r2SCAN gives ScInGa$_{2}$Al$_{2}$N$_{6}$ (No. 8) a volume of 12.2 A^3/atom.
PBE gives hexagonal nickel(II) sulfide (+2.4% shear strain between [11-20] and [1-100]) (remark: without LO-TO splitting) an ω$_{max}$(Γ) of 274 1/cm. Measurements on unstrained NiS (R3m) find a highest zone-centre phonon of 370 cm⁻¹ (Raman).
PBE predicts that moissanite-6H (silicon carbide) (+0.8% biaxial strain in the (0001) plane) has a unit cell dimension a of 3.125 Å, a c of 15.19 Å, a density of 3.111 g/cc, an avg. NN distance r$_{NN}$ of 1.904 Å, a shortest bond length from C to its first coordination sphere of 1.902 Å and a d$_{max}$ from C to its first coordination shell of 1.911 Å. When unstrained SiC (6H, P63mc) is measured, a = 3.082, c = 15.118 Å (298 K) and the density is 3210 kg/m³ (300 K).
HSE06 gives Li$_{2}$HfN$_{2}$ (No. 164) a computed electronic band gap of 2.95 eV.
GW (G0W0 from PBE) predicts that ordered Mg$_{0.5}$Zn$_{0.5}$O (No. 31) (at 10 GPa) has a computed minimum vertical band gap of 3.839 eV. In experiments on Mg0.5Zn0.5O (alloy, P63mc), the band gap is 4.5 eV (film).
MACE-MPA-0 (machine-learned potential) predicts that NbZr2W3N6 (P3m1) (remark: without LO-TO splitting) has an ω$_{max}$(Γ) of 521 1/cm.
LDA gives an atomically thin sheet of BiNbSe$_{4}$ (-1.5% uniaxial strain in its plane, at right angles to a shortest lattice vector) a unit cell dimension a of 3.705 Å, a unit-cell parameter b of 6.753 Å, an avg. NN distance r$_{NN}$ of 2.606 Å, an out-of-plane distance between the outermost atoms of 3.211 Å, a shortest bond length from Bi to its first coordination sphere of 2.819 Å and a d$_{max}$ from Bi to its first coordination shell of 2.826 Å.
PBE gives Sr2SnRuO6 (I4/m) a formation enthalpy of -1.96 eV per atom.
PBE predicts that NbW (No. 141) (-3% biaxial strain in the (110) plane) has a unit cell dimension a of 6.484 Å, a c of 6.280 Å, a density of 13.95 g/cc, an avg. NN distance r$_{NN}$ of 2.718 Å, a shortest bond length from Nb to its first coordination sphere of 2.718 Å and a d$_{max}$ from Nb to its first coordination shell of 2.838 Å.
r2SCAN gives an atomically thin sheet of ordered GaTe$_{0.5}$Se$_{0.5}$ (+2% uniaxial strain in its plane, at right angles to a shortest lattice vector) (remark: without LO-TO splitting) an ω$_{max}$(Γ) of 289 1/cm.
vdW-DF-C09 predicts that FeCoPtNi (Pmm2) has a volume of 12.0 A^3/atom.
PBEsol gives CrF2 (P21/c) (+0.75% uniaxial strain along [100]) (remark: doubtful) a hole effective mass (harmonic mean over directions) of 5.896 m_e.
PBE predicts that HfZr$_{2}$SnS$_{8}$ (No. 12) (+1.5% biaxial strain in the (001) plane) has a d$_{max}$ from Sn to its first coordination shell of 2.611 Å and a perpendicular strain ε$_{⊥}$ along the (001) normal of -0.731 %.
HSE06+D3(BJ) predicts that beta-silver orthovanadate has a computed minimum vertical band gap of 2.355 eV.
PBEsol+U predicts that ScTiTaO6 (P42nm) has an average electron effective mass of 1.85 m_e.
r2SCAN gives W$_{3}$ZrSi$_{5}$ (No. 8) a formation enthalpy of -0.19 eV per atom.
r2SCAN predicts that an atomically thin sheet of ordered In$_{0.75}$Ga$_{0.25}$Se$_{0.75}$S$_{0.25}$ has a computed electronic band gap of 2.31 eV.
SevenNet-l3i5+D3(BJ) (machine-learned potential) predicts that indium monotelluride (No. 187) has a volume of 34.9 A^3/atom. Measurements on InTe (Fm-3m) find a volume of 29.22 Å³/atom (diffraction).
PBE gives In4N3Cl3 (Cm) (+1% biaxial strain in the (001) plane, other dimensions held) a total energy per atom referenced to zero strain of 1.309 meV/atom and an average in-plane normal stress (+ tensile, − compressive) of 0.906 GPa.
LDA predicts that PtCu3 (Pm-3m) (on the lattice of PtNi3) has a DOS near E$_{F}$ (about ±0.2 eV) of 0.452 states/eV per atom.
PBE+D3(BJ) gives ordered W$_{0.5}$Mo$_{0.5}$PCl (No. 187) a DOS near E$_{F}$ (about ±0.2 eV) of 0.672 states/eV per atom, a Voigt–Reuss–Hill shear modulus of 32.12 GPa, a Hill-averaged Young's modulus of 83.19 GPa, a C11 of 156.0 GPa, a C12 of 88.01 GPa and a C13 of 32.97 GPa.
PBE predicts that an atomically thin sheet of tin monoxide (+3% biaxial strain in its plane) has an EA of 2.60 eV.
LDA gives KYSn$_{2}$O$_{6}$ (No. 38) (remark: doubtful: it includes the strain energy of another functional's geometry) a formation enthalpy of -2.42 eV per atom.
PBE+D3(BJ) gives CuSbC$_{2}$O$_{6}$ (No. 148) (remark: doubtful: it includes the strain energy of another functional's geometry) a formation enthalpy of -1.08 eV per atom.
HSE06@PBE gives CdZnSSe (P3m1) (-2% biaxial strain in the (0001) plane) a computed minimum vertical band gap of 1.247 eV. When Cd0.5Zn0.5S0.5Se0.5 (wurtzite, P63mc) is measured, the band gap is 2.43 eV (film, 300 K, optical transmission).
PBEsol predicts that ZrNbFe$_{4}$ (No. 216) has a magnetic moment per atom of 0.92 μB/atom.
LDA predicts that an atomically thin sheet of ordered VS$_{1.5}$Se$_{0.5}$ (+4% biaxial strain in its plane) (remark: doubtful) has a vacuum work function of 6.08 eV.
PBE gives CsCl-type ruthenium aluminide (at 7.5 GPa) a DOS near E$_{F}$ (about ±0.2 eV) of 0.767 states/eV per atom, a Fermi velocity averaged over the Fermi surface of 5.709 10⁵ m/s, a Drude ħω_p (rms average over x, y and z) of 7.911 eV and an orientationally averaged ρλ figure of merit of 5.501 10⁻¹⁶ Ω m².
PBE predicts that ordered Zn$_{0.5}$Hg$_{0.5}$S (No. 123) has a formation enthalpy of -0.17 eV per atom.
TPSS predicts that Ta$_{4}$WTiC$_{6}$ (No. 156) has a computed electronic band gap of 0.00 eV.
r2SCAN predicts that Pd$_{4}$AuAgSn$_{4}$ (No. 6) (+1.5% shear strain between [100] and [010]) has a DOS near E$_{F}$ (about ±0.2 eV) of 0.327 states/eV per atom, a total energy per atom referenced to zero strain of 0.227 meV/atom and a τ of 0.258 GPa.
PBE+U predicts that Sr$_{2}$NiSn$_{2}$O$_{7}$ (No. 113) has a highest spin magnetic moment among all atomic sites of 1.780 μ_B.